[r²SCAN] HgI2, ultrathin sheet: lattice constant a = 4.428 Å, mean distance to the nearest neighbour = 2.836 Å, height between the outermost atoms = 3.545 Å
[PBE] ordered Si0.5Sn0.5 (space group R3m, #160): lattice constant a = 4.257 Å, lattice constant c = 74.37 Å, density = 4.385 g/cm³, mean distance to the nearest neighbour = 2.562 Å, shortest distance from Sn to another atom = 2.604 Å
[PBE] Fe6B2Sn5 (space group Amm2, #38): lattice constant a = 5.220 Å, lattice constant b = 11.32 Å, lattice constant c = 6.517 Å
[PBE] In4GaPAs4 (space group I4mm, #107): lattice constant a = 3.989 Å, lattice constant c = 28.26 Å, density = 6.350 g/cm³, mean distance to the nearest neighbour = 2.743 Å, shortest distance from P to its first shell of neighbours = 2.535 Å, longest distance from P to its first shell of neighbours = 2.865 Å
[PBEsol] hexagonal La2O3, +1.5% uniaxial deformation along [1-100]: lattice constant a = 3.940 Å, lattice constant c = 6.016 Å, density = 6.771 g/cm³, mean distance to the nearest neighbour = 2.416 Å, shortest distance from O to its first shell of neighbours = 2.353 Å, longest distance from O to its first shell of neighbours = 2.759 Å; vs measured: unstrained La2O3 (P-3m1): density 6.51 g/cm³ (theoretical full density); unstrained La2O3 (hP5, P-3m1): a = 3.94 Å
[PBEsol] HfPb5C3Ge3 (space group P3m1), at 4 GPa: lattice constant a = 3.485 Å, lattice constant c = 23.96 Å, density = 9.675 g/cm³, mean distance to the nearest neighbour = 2.436 Å, shortest distance from Pb to its first shell of neighbours = 2.196 Å, longest distance from Pb to its first shell of neighbours = 2.952 Å
[PBEsol] ZrVN2 (space group P4/mmm, #123), +2.25% uniaxial deformation along [110]: lattice constant a = 3.111 Å, lattice constant c = 4.351 Å, density = 6.712 g/cm³, mean distance to the nearest neighbour = 2.171 Å, shortest distance from V to its first shell of neighbours = 2.171 Å, longest distance from V to its first shell of neighbours = 2.229 Å
[PBEsol] Ga3AlP3As (space group R3m, #160): lattice constant a = 3.887 Å, lattice constant c = 38.11 Å, density = 4.035 g/cm³, mean distance to the nearest neighbour = 2.367 Å, shortest distance from As to its first shell of neighbours = 2.411 Å, longest distance from As to its first shell of neighbours = 2.446 Å
[r²SCAN] GeAs2S2Te2 (space group Cm, #8), under 4 GPa pressure: lattice constant a = 12.73 Å, lattice constant b = 5.443 Å, lattice constant c = 11.05 Å, density = 5.297 g/cm³, mean distance to the nearest neighbour = 2.413 Å
[PBE] PtNiGe2 (space group Pmc21, #26), (001) plane strained biaxially by -1.6%: lattice constant a = 3.548 Å, lattice constant b = 5.970 Å, lattice constant c = 5.690 Å, density = 10.99 g/cm³, mean distance to the nearest neighbour = 2.419 Å, shortest distance from Ge to its first shell of neighbours = 2.398 Å
[PBE] In2Ga2As3Sb (space group Pm, #6): lattice constant a = 7.027 Å, lattice constant b = 4.277 Å, lattice constant c = 7.499 Å, density = 5.273 g/cm³, mean distance to the nearest neighbour = 2.579 Å, β of the conventional cell = 90.17 °
[PBE] Ni2In-type Mn2Sn (space group P63/mmc), +0.5% uniaxial strain along [1-100]: lattice constant a = 4.509 Å, lattice constant c = 5.470 Å, density = 7.913 g/cm³, mean distance to the nearest neighbour = 2.643 Å, shortest distance from Mn to its first shell of neighbours = 2.597 Å, longest distance from Mn to its first shell of neighbours = 2.954 Å; vs measured: unstrained Mn2Sn (filled NiAs (B8) type, P63/mmc): a = 4.351, c = 5.497 Å (Sn-saturated at 450 C, off-stoichiometric, X-ray diffraction)
[PBE] WVO4 (space group P21/c, #14), magnetic ordering: ferromagnetic: lattice constant a = 5.564 Å, lattice constant b = 4.731 Å, lattice constant c = 5.604 Å, density = 7.531 g/cm³, mean distance to the nearest neighbour = 1.969 Å, β of the conventional cell = 116.7 °
[PBE] ordered Sn0.125Si0.375Ge0.5 (space group R3m, #160), (0001) plane strained biaxially by -0.75%: lattice constant a = 4.032 Å, lattice constant c = 40.08 Å, density = 4.358 g/cm³, mean distance to the nearest neighbour = 2.443 Å, shortest distance from Sn to its first shell of neighbours = 2.568 Å, longest distance from Sn to its first shell of neighbours = 2.675 Å
[PBEsol] ordered W0.5Mo0.5Se2, ultrathin sheet: lattice constant a = 3.269 Å, lattice constant b = 5.663 Å, mean distance to the nearest neighbour = 2.518 Å, height between the outermost atoms = 3.337 Å
[PBE] PtCoO2 delafossite, (0001) plane strained biaxially by -2.25%: lattice constant a = 2.788 Å, lattice constant c = 18.13 Å, density = 11.67 g/cm³, mean distance to the nearest neighbour = 1.927 Å, shortest distance from Co to its first shell of neighbours = 1.897 Å, longest distance from Co to its first shell of neighbours = 1.897 Å; vs measured: unstrained PtCoO2 (delafossite, R-3m): a = 2.82, c = 17.8 Å
[PBE] Ru3IrCo3 (space group P3m1), -3% uniaxial strain along [0001]: lattice constant a = 2.693 Å, lattice constant c = 28.15 Å, density = 12.63 g/cm³, mean distance to the nearest neighbour = 2.510 Å, shortest distance from Ru to its first shell of neighbours = 2.498 Å, longest distance from Ru to its first shell of neighbours = 2.693 Å
[PBEsol] In8SeS4Te3 (space group Cmm2, #35): lattice constant a = 6.761 Å, lattice constant b = 11.43 Å, lattice constant c = 11.21 Å, density = 5.782 g/cm³, mean distance to the nearest neighbour = 2.762 Å
[PBEsol] Ba2CaOsO6 (space group Fm-3m), at 3 GPa: lattice constant a = 8.241 Å, density = 7.132 g/cm³, mean distance to the nearest neighbour = 2.139 Å; vs measured: Ba2CaOsO6 (Fm-3m) at ambient pressure: a = 8.359 Å (diffraction)
[PBEsol] TaSiC2 (space group P63mc), -2.25% uniaxial strain along [1-100]: lattice constant a = 3.142 Å, lattice constant c = 11.10 Å, density = 8.045 g/cm³, mean distance to the nearest neighbour = 1.939 Å, shortest distance from Ta to its first shell of neighbours = 2.030 Å, longest distance from Ta to its first shell of neighbours = 2.157 Å
[r²SCAN] Nb3Sn (space group Pm-3m, #221): lattice constant a = 4.212 Å, density = 8.834 g/cm³, mean distance to the nearest neighbour = 2.978 Å, shortest distance from Nb to its first shell of neighbours = 2.978 Å, longest distance from Nb to its first shell of neighbours = 2.978 Å; vs measured: Nb3Sn (Cr3Si type, Pm-3n): density 8.95 g/cm³
[rev-vdW-DF2] ordered W0.5Mo0.5O3 (space group Pmc21, #26), (001) plane strained biaxially by +1%: lattice constant a = 3.777 Å, lattice constant b = 3.880 Å, lattice constant c = 13.96 Å, density = 6.099 g/cm³, mean distance to the nearest neighbour = 1.790 Å, shortest distance from O to its first shell of neighbours = 1.678 Å
[PBEsol] NbMoN2 (space group P-6m2, #187), (0001) plane strained biaxially by +1%: lattice constant a = 2.961 Å, lattice constant c = 5.412 Å, density = 8.762 g/cm³, mean distance to the nearest neighbour = 2.173 Å, shortest distance from Mo to its first shell of neighbours = 2.166 Å, longest distance from Mo to its first shell of neighbours = 2.166 Å
[PBE] Cu3CSe (space group Amm2, #38), -0.8% uniaxial deformation along [010]: lattice constant a = 3.992 Å, lattice constant b = 6.085 Å, lattice constant c = 5.364 Å, density = 7.176 g/cm³, mean distance to the nearest neighbour = 2.119 Å, shortest distance from Cu to its first shell of neighbours = 2.014 Å